First-principles data

CaCoSb2 (P4/nmm, #129), under an applied pressure of 6 GPa by DFT-PBEsol → lattice constant a 4.178 Å, lattice constant c 9.356 Å, density 6.964 g/cm³, mean distance to the nearest neighbour 2.751 Å, shortest distance from Sb to its first shell of neighbours 2.480 Å, longest distance from Sb to its first shell of neighbours 3.185 Å
TiSnS2Se2 (Cm, #8) by r2SCAN+D3(BJ) → lattice constant a 13.53 Å, lattice constant b 3.596 Å, lattice constant c 6.403 Å, density 4.676 g/cm³, mean distance to the nearest neighbour 2.512 Å, β of the conventional cell 117.6 °
Sr2ZrBiO6 (P21/c, #14), +0.75% axial strain in the [010] direction by DFT-r2SCAN → lattice constant a 5.861 Å, lattice constant b 6.045 Å, lattice constant c 10.21 Å, density 6.409 g/cm³, mean distance to the nearest neighbour 2.196 Å, shortest distance from Sr to its first shell of neighbours 2.508 Å
Ag3Ga2AlSeS5 (P1, #1) by DFT-r2SCAN → lattice constant a 5.786 Å, lattice constant b 5.788 Å, lattice constant c 16.20 Å, density 4.608 g/cm³, mean distance to the nearest neighbour 2.351 Å
Zn2Pb2SnSe5 (I4/mmm), at 4 GPa by DFT-r2SCAN → lattice constant a 4.090 Å, lattice constant c 28.10 Å, density 7.480 g/cm³, mean distance to the nearest neighbour 2.639 Å, mean distance from the Zn site to its 6 nearest neighbours 2.778 Å
Ni2SSe2 (R-3m, #166) by r2SCAN+rVV10 → lattice constant a 3.441 Å, lattice constant c 23.36 Å, density 6.391 g/cm³, mean distance to the nearest neighbour 2.354 Å, shortest distance from S to its first shell of neighbours 2.447 Å, longest distance from S to its first shell of neighbours 2.447 Å
TiIn2AlO6 (R3, #146), (0001) plane strained biaxially by -1% by DFT-r2SCAN → lattice constant a 5.202 Å, lattice constant c 13.89 Å, density 6.132 g/cm³, mean distance to the nearest neighbour 1.968 Å, shortest distance from In to its first shell of neighbours 2.110 Å, longest distance from In to its first shell of neighbours 2.302 Å
Te2Se (P63mc) by HSE06+D3 → lattice constant a 4.040 Å, lattice constant c 12.80 Å, density 6.135 g/cm³, mean distance to the nearest neighbour 2.871 Å, shortest distance from Se to its first shell of neighbours 2.818 Å, longest distance from Se to its first shell of neighbours 2.818 Å
Li2HfZr3N6 (Cm) by DFT-HSE06 → lattice constant a 16.44 Å, lattice constant b 3.232 Å, lattice constant c 5.601 Å, density 6.527 g/cm³, mean distance to the nearest neighbour 2.179 Å, β of the conventional cell 109.8 °
Sr2BiSbO4BrCl (Pm) by DFT-HSE06 → lattice constant a 7.016 Å, lattice constant b 4.212 Å, lattice constant c 7.814 Å, density 5.083 g/cm³, mean distance to the nearest neighbour 2.326 Å, β of the conventional cell 104.1 °
Fe2Mn3Pt2Ni (Pmm2, #25), (001) plane strained biaxially by +1.5% by DFT-PBEsol → lattice constant a 2.932 Å, lattice constant b 5.789 Å, lattice constant c 5.816 Å, density 12.20 g/cm³, mean distance to the nearest neighbour 2.468 Å, shortest distance from Pt to its first shell of neighbours 2.597 Å
Sr2TeSeV4O16 (C2/m, #12), +1% axial strain in the [100] direction by DFT-r2SCAN → lattice constant a 16.98 Å, lattice constant b 5.707 Å, lattice constant c 8.640 Å, density 3.821 g/cm³, mean distance to the nearest neighbour 1.805 Å, shortest distance from O to its first shell of neighbours 1.646 Å
CuScSeTe (R3m, #160) by DFT-r2SCAN → lattice constant a 4.345 Å, lattice constant c 19.86 Å, density 4.834 g/cm³, mean distance to the nearest neighbour 2.577 Å, shortest distance from Se to its first shell of neighbours 2.550 Å, longest distance from Se to its first shell of neighbours 2.639 Å
InGa5P2Sb4 (P3m1, #156), under an applied pressure of 4 GPa by DFT-r2SCAN → lattice constant a 4.122 Å, lattice constant c 20.63 Å, density 5.539 g/cm³, mean distance to the nearest neighbour 2.493 Å, shortest distance from In to its first shell of neighbours 2.689 Å, longest distance from In to its first shell of neighbours 2.744 Å
SmMnSi (P4/nmm, #129) by DFT-PBEsol → lattice constant a 3.915 Å, lattice constant c 7.193 Å, density 7.030 g/cm³, mean distance to the nearest neighbour 2.578 Å; vs expt.: a = 4.047, c = 7.255 Å (powder X-ray diffraction)
AgInGeSe4 (I-4, #82) by DFT-HSE06 → lattice constant a 5.856 Å, lattice constant c 11.01 Å, density 5.377 g/cm³, mean distance to the nearest neighbour 2.451 Å
chalcopyrite CuInS2 (I-42d, #122), under an applied pressure of 6 GPa by DFT-HSE06 → lattice constant a 5.401 Å, lattice constant c 10.95 Å, density 5.042 g/cm³, mean distance to the nearest neighbour 2.312 Å, shortest distance from S to its first shell of neighbours 2.272 Å, longest distance from S to its first shell of neighbours 2.432 Å; vs expt.: CuInS2 (chalcopyrite, I-42d) at ambient pressure: a = 5.528, c = 11.08 Å (298 K); CuInS2 (tetragonal, I-42d) at ambient pressure: density = 4.73 g/cm³
Ga7AlN8 (Cm), at 8 GPa by DFT-r2SCAN → lattice constant a 21.13 Å, lattice constant b 3.139 Å, lattice constant c 5.436 Å, density 5.977 g/cm³, mean distance to the nearest neighbour 1.909 Å, shortest distance from Al to its first shell of neighbours 1.873 Å
LaFeO3 (P4/mbm, #127) by DFT-r2SCAN → lattice constant a 5.510 Å, lattice constant c 3.972 Å, density 6.687 g/cm³, mean distance to the nearest neighbour 2.092 Å, shortest distance from Fe to another atom 1.986 Å; vs expt.: LaFeO3 (orthorhombic perovskite, Pbnm setting, Pnma): density = 6.656 g/cm³ (X-ray density)
W2IrRh3Al2 (Fmm2) by DFT-r2SCAN → lattice constant a 5.646 Å, lattice constant b 5.661 Å, lattice constant c 13.96 Å, density 13.73 g/cm³, mean distance to the nearest neighbour 2.603 Å
ZrTiSi (I4/mmm, #139) by DFT-r2SCAN → lattice constant a 3.779 Å, lattice constant c 14.76 Å, density 5.267 g/cm³, mean distance to the nearest neighbour 2.711 Å
Mg3Ag2P2S (P4/mmm, #123) by DFT-r2SCAN → lattice constant a 3.883 Å, lattice constant c 9.516 Å, density 4.429 g/cm³, mean distance to the nearest neighbour 2.636 Å, shortest distance from Ag to its first shell of neighbours 2.746 Å, longest distance from Ag to its first shell of neighbours 3.020 Å
ScHfN (P-6m2, #187), under an applied pressure of 5 GPa by DFT-r2SCAN → lattice constant a 3.131 Å, lattice constant c 10.54 Å, density 8.815 g/cm³, mean distance to the nearest neighbour 2.351 Å, shortest distance from N to its first shell of neighbours 2.177 Å, longest distance from N to its first shell of neighbours 2.263 Å
Li3AcAs2 (P-3m1, #164) by DFT-r2SCAN → lattice constant a 4.427 Å, lattice constant c 7.261 Å, density 5.358 g/cm³, mean distance to the nearest neighbour 2.759 Å